{"compound": "Ag2Ba", "space_group": "P6/mmm", "method": "mBEEF", "near-Fermi-level density of states (DOS, window half-width ≈ 0.2 eV) [states/eV per atom]": 0.374, "mean Fermi velocity ⟨vF⟩ [10⁵ m/s]": 6.310}
{"compound": "Ga6Ta10C", "space_group": "P-31m", "system": "lead incorporated on the gallium sublattice, 1 out of 12", "method": "vdW-DF3-opt2", "near-Fermi-level density of states (DOS, window half-width ≈ 0.4 eV) [states/eV per atom]": 0.443}
{"compound": "BaNd2CoO5", "space_group": "Immm", "method": "rigid-ion Morse (force field)", "cell volume per atom [Å3/atom]": 15.1, "expt.": "volume = 14.87 Å³/atom (diffraction)"}
{"compound": "Pt3HfMg2", "space_group": "P-3m1", "system": "neutral antisite platinum on the hafnium sublattice, 36 atoms per supercell, pure elements as reference", "method": "r²SCAN+SOC", "remark": "doubtful: it includes the strain energy of another functional's geometry", "E_form [eV]": 2.14}